zirconium(IV) nitride (Zr3N4) (space group Cmcm, orthorhombic) was studied in r2SCAN meta-GGA, where its modulus of rigidity equals 123 GPa and its Young modulus equals 313 GPa. In experiments on Zr3N4 (Pnma), the Young's modulus is 171.5 GPa (film, mean of five paired hardness and modulus readings).
the Fe3Co4B3(10-12) surface (space group P63mc, hexagonal) was studied in r2SCAN meta-GGA, where its γ_surf equals 2.52 J/m^2.
RuV2O6 (space group P-1, triclinic) was studied in r²SCAN+U, where its density equals 5.48 g/cm³, its signed distance to the hull of all other phases (positive above) equals 6 meV atom⁻¹ and its DOS at EF equals 0.16 per eV per atom.
Within r²SCAN+U, FeAlO3 (space group C2/m, monoclinic) is found to have a V/N of 10.2 A^3/atom. Experiment gives FeAlO3 (Pna21) a volume of 9.82 Å³/atom (30 K, diffraction).
K3RuO3 (space group P42/mnm, tetragonal) was studied in HSE06 hybrid DFT, where its computed smallest direct band-gap energy Eg,dir equals 3.15 eV.
indium(III) selenide (In2Se3) (space group P-3m1, trigonal) was studied in r²SCAN+rVV10, where its V/N equals 25.9 A^3/atom. In experiments on In2Se3 (R-3m), the volume is 27.85 Å³/atom (diffraction).
Ga(CO3)F (space group I4/m, tetragonal) was studied in r²SCAN+rVV10, where its ΔEf equals -1.92 eV per atom.
The (10-17) facet of sapphire (aluminum oxide) was studied in r²SCAN+rVV10, where its γ_surf equals 2.44 J/m^2. Experimentally, Al2O3 (R-3c) has a mean surface energy of 1 J/m² (from equilibrium with liquid nickel, sessile drop).